Measurements on BP (F-43m) find a smallest direct gap of 4.25 eV (film, photo- and electroreflectance). We ran BLYP on zinc-blende BP [F-43m] (-3% biaxial strain in the (110) plane) and found that its calculated direct band gap is 3.210 eV. We ran SevenNet-0 (machine-learned potential) on trigonal CaCu₂ScSi₂ [P3̄m1, No. 164] and found that its formation enthalpy is -0.6 eV per atom. In the lab, CaCl2 (Pnnm) shows a volume of 28.09 Å³/atom (diffraction). We ran DFT-PBEsol on rutile-type CaCl₂ and found that its average volume per atom is 28 Å3/atom. We ran DFT-r2SCAN on tetragonal Au₂CaPt [P4/mmm, No. 123] and found that its ρλ perpendicular to the c-axis is 19.57 10⁻¹⁶ Ω m² and its ρλ figure of merit for c-axis transport is 29.36 10⁻¹⁶ Ω m². We ran HSE12 on cubic AsNbOs [F4̄3m, No. 216] and found that its VRH Poisson's ratio is 0.327, its speed of sound (longitudinal, polycrystalline) is 5.572 km/s, its isotropic aggregate VS is 2.824 km/s and its Debye temperature (elastic) is 363.2 K. We ran DFT-r2SCAN on trigonal Al₃NP₂ [P3m1, No. 156] (ε_biax = -1% in the (0001) plane) (remark: without LO-TO splitting) and found that its highest phonon wavenumber at q = 0 (without LO–TO splitting) is 693 cm^-1. We ran HISS on BaAs2Bi [C2/m] and found that its average volume per atom is 31 Å3/atom. When cubic ScZn₅ [F4̄3m, No. 216] is calculated with DFT-r2SCAN, the formation enthalpy is -0.1 eV per atom.